| compound | space group | system | functional | calculated band gap [eV] | observed |
|---|---|---|---|---|---|
| Ga<sub>5</sub>PAsSb<sub>3</sub> | No. 44 | pressurized to 1 GPa | HSE06 hybrid DFT | 0.91 | - |
| Co<sub>3</sub>IrRu<sub>2</sub>Ta<sub>2</sub> | No. 12 | - | HISS+SOC | 0.00 | - |
| Na3As-type Na<sub>3</sub>P | - | - | HSE06@PBE | 1.11 | - |
| In<sub>2</sub>Cu<sub>2</sub>Co<sub>2</sub>TiZr | No. 115 | (110) biaxial strain, ε = +1.6% | r²SCAN+SOC | 0.00 | - |
| BiLi<sub>2</sub>Rb<sub>4</sub>Sb | No. 38 | +3% strain along the [001] axis, no transverse cell relaxation | HSE06 hybrid DFT | 0.95 | - |
| 3C-SiC | - | - | HSEsol | 2.17 | band gap = 2.2 eV (3C, bulk) |
| AlZnCuBa | No. 160 | - | DFT (PBEsol) | 0.00 | - |
| Zn<sub>2</sub>CdMg<sub>3</sub>Se<sub>6</sub> | No. 156 | - | DFT-LDA | 1.00 | - |
| ZnLaPO | No. 166 | uniaxial [11-20] strain of -3% | HSE06 hybrid DFT | 1.84 | unstrained ZnLaPO (phase not stated): optical gap = 1.7 eV (direct allowed; weak absorption tail below 3 eV, assigned with bulk data and calculations, optical absorption) |
| WZr<sub>5</sub>C<sub>3</sub> | No. 156 | - | HSE06 hybrid DFT | 0.00 | - |
| ZrCdRb<sub>2</sub>O<sub>4</sub> | No. 82 | - | DFT (PBEsol) | 2.69 | - |
| ordered Hf<sub>0.75</sub>Ti<sub>0.25</sub>C | No. 139 | - | HSE06 hybrid DFT | 0.00 | - |
| chalcopyrite AlAgS<sub>2</sub> | - | - | HSE06 hybrid DFT | 3.14 | band gap = 3.13 eV (chalcopyrite) |
| Zr3CuPtNiAl3 | P-6 | - | HSEsol+SOC | 0.00 | - |
| GaIn<sub>3</sub>SbAs<sub>3</sub> | No. 38 | - | HSE06 hybrid DFT | 0.33 | - |
| YCsSe<sub>2</sub> | No. 160 | lattice parameters set to CsScSe<sub>2</sub> values | DFT-LDA | 1.50 | - |
| MnOsAl | P4/nmm | - | HSE06 hybrid DFT | 0.00 | - |
| TaTl<sub>3</sub>Te<sub>4</sub> | No. 217 | - | WC | 1.26 | - |
| AgBaP | No. 194 | - | HSEsol | 0.68 | - |
| Mg2TiCu | I4/mmm | on the lattice of Mg2ZrCu | r²SCAN+SOC | 0.00 | - |
| Zr2TaIr | P42/mmc | - | r2SCAN meta-GGA | 0.00 | - |
| RhAgO<sub>2</sub> | No. 194 | lattice parameters set to AuRhO<sub>2</sub> values | r2SCAN meta-GGA | 0.92 | RhAgO2 (R-3m): optical gap = 1.7 eV (the onset of absorption, at an unstated temperature, by diffuse reflectance, on a powder in KBr) |
| 2H-WSe<sub>2</sub> | - | applied [11-20]–[1-100] shear of +1.2% | HISS | 1.60 | WSe2 (P63/mmc): band gap = 1.2 eV (n-type) |
| ZnSbO2F | P21/m | - | DD-r²SCANH+SOC | 4.97 | - |